First-principles data

monoclinic antimony selenide(100) (space group P2$_1$/m), terminated by Se over SbSe, from the bulk band edges / r²SCAN+rVV10 / ionization potential 4.92 eV [experiment: Sb2Se3 (orthorhombic, Pbnm setting, Pnma): ionisation energy = 5.13 eV ((100) face, XPS valence band edge and secondary electron cut-off)]
bixbyite indium oxide, vacancy–C complex (V$_\text{O}$–C$_\text{O}$) / PBE0 (remark: C_O–v_O(+8) may not be converged; the host may rearrange around C_O–v_O(+8)) / metastable (7+/8+) level relative to the valence band maximum 1.20 eV
YScO2S (space group P4mm), (100) surface, ending in half a plane of ScOS over YO, from the bulk band edges / r2SCAN / ionization potential 5.74 eV
rhombohedral SnGeTe$_2$(0001) (space group R$\bar{3}$m), terminated by half a plane of Sn over Te, from the bulk band edges / r²SCAN+rVV10 / ionization potential 3.99 eV